{"compound": "Fe-Co-Sn compound Fe3Co4Sn2", "space_group": "#164", "method": "EV93", "total magnetic moment per atom [μB per atom]": 1.5}
{"compound": "Ag-Sn compound Ag3Sn5", "space_group": "#47", "method": "HSE06", "remark": "doubtful: it includes the strain energy of another functional's geometry", "formation energy per atom [eV atom⁻¹]": 0.1}
{"compound": "tetragonal calcium titanium oxide", "system": "[110] axis strained by +1.5%, remaining dimensions unchanged", "method": "HSE06", "lowest q = 0 optical phonon frequency ν_opt (minus sign if imaginary) [cm-1]": -148.2}
{"compound": "C6Al2Cl10N2S4", "space_group": "#2", "system": "under 3 GPa", "method": "HSE06+D3", "a [Å]": 6.580, "cell length b [Å]": 6.935, "unit-cell parameter c [Å]": 11.22, "D_calc [g cm⁻³]": 2.300, "average nearest-neighbor distance [Å]": 1.749, "minimum distance from Cl to its nearest neighbors [Å]": 1.676, "experiment": "C6Al2Cl10N2S4 (P-1): a = 7.202, b = 7.229, c = 11.284 Å (293 K, X-ray diffraction, on the paper's own axes)"}
{"compound": "lead hafnium zirconium oxide (Pb2Hf2ZrO8)", "space_group": "#12", "system": "under 10 GPa", "method": "WC", "directionally averaged hole effective mass (harmonic mean) [m_e]": 0.732}
{"compound": "Ti5Cu3Al2", "space_group": "P3m1", "method": "EAM (force field)", "G_Hill [GPa]": 30.82, "Young's modulus (Voigt–Reuss–Hill average) [GPa]": 82.95, "elastic tensor component C11 [GPa]": 138.8, "elastic tensor component C12 [GPa]": 84.87, "elastic tensor component C13 [GPa]": 53.82, "elastic tensor component C33 [GPa]": 146.2}
{"compound": "Ca-Ir-Ga compound CaIrGa6", "space_group": "#123", "method": "HSE06", "remark": "doubtful: it includes the strain energy of another functional's geometry", "formation energy per atom [eV atom⁻¹]": -0.5}
{"compound": "ZrGe2O6", "space_group": "#162", "method": "HSE06", "calculated minimum direct band gap [eV]": 5.509}
{"compound": "sodium lithium uranium oxide (Na2Li4UO6)", "space_group": "#164", "method": "PBEsol", "directionally averaged hole effective mass (harmonic mean) [m_e]": 3.177}
{"compound": "Rh-Co-Ni compound RhCo3Ni2", "space_group": "#38", "method": "PBEsol", "atomic volume [Å³/atom]": 11}
{"compound": "Si3C2Ge", "space_group": "#21", "system": "under 3 GPa", "method": "PBEsol", "DOS within ~0.4 eV of EF [states/eV per atom]": 0.125}
{"compound": "cadmium gold phosphide (CdAu5P)", "space_group": "#123", "method": "PET-OMat-S (machine-learned potential)", "compression modulus [GPa]": 106}
{"compound": "Ru-Ni-Al compound RuNiAl", "space_group": "#156", "method": "PET-OMat-S (machine-learned potential)", "formation energy per atom [eV atom⁻¹]": 0.0}
{"compound": "CsClF", "space_group": "#139", "method": "PBEsol", "lowest q = 0 optical phonon frequency ν_opt (minus sign if imaginary) [cm-1]": 35.87, "relative permittivity εr (electronic contribution, averaged over directions)": 2.812, "directionally averaged long-wavelength refractive index": 1.677, "birefringence Δn (ne − no)": 0.426}
{"compound": "C5H5BO4", "space_group": "#14", "system": "+2.4% biaxial strain parallel to (001), zero out-of-plane strain", "method": "GW (G0W0@r2SCAN)", "calculated minimum direct band gap [eV]": 5.488}
{"compound": "Pu-Rh compound PuRh3", "space_group": "#221", "method": "r2SCAN-L", "remark": "doubtful", "formation energy per atom [eV atom⁻¹]": -0.1, "experiment": "formation enthalpy -198 kJ/mol (298 K, Knudsen effusion mass spectrometry)"}
{"compound": "TiSn2S3Se3", "space_group": "R3", "method": "B1WC", "calculated band gap [eV]": 0.9}
{"compound": "vanadium tin sulfide (VSn4S10)", "space_group": "#164", "method": "rVV10", "DOS within ~0.4 eV of EF [states/eV per atom]": 0.225, "spin polarization ratio near the Fermi energy [%]": 79.65, "highest spin moment of any atom [μ_B]": 1.288}
{"compound": "SrB2S4", "space_group": "I4/m", "method": "rSCAN", "calculated minimum direct band gap [eV]": 3.264}
{"compound": "Cu2In", "space_group": "C2/m", "method": "r²SCAN", "DOS within ~0.2 eV of EF [states/eV per atom]": 0.231}
{"compound": "Fr2TeCl6", "space_group": "#225", "method": "LAK", "electron effective mass m* [m_e]": 0.64}
{"compound": "Cr-Co-Al compound Cr3CoAl4", "space_group": "#123", "method": "r²SCAN", "reflectivity R(λ = 589 nm) [%]": 47.36, "real refractive index (589 nm)": 3.334, "Im(ñ) at 589 nm": 2.559, "real refractive index (193 nm)": 2.333, "Im(ñ) at 193 nm": 2.084}
{"compound": "theta-aluminum oxide", "system": "uniaxial [100] strain of +1.2%", "method": "PBEsol", "directionally averaged hole effective mass (harmonic mean) [m_e]": 4.073, "elastic strain energy [meV atom⁻¹]": 0.719, "longitudinal stress in uniaxial tension (+) or compression (−) [GPa]": 2.259}
{"compound": "RuFeCoGa", "space_group": "F-43m", "method": "LDA", "DOS within ~0.4 eV of EF [states/eV per atom]": 0.819, "spin polarization ratio near the Fermi energy [%]": 17.67, "highest spin moment of any atom [μ_B]": 2.753}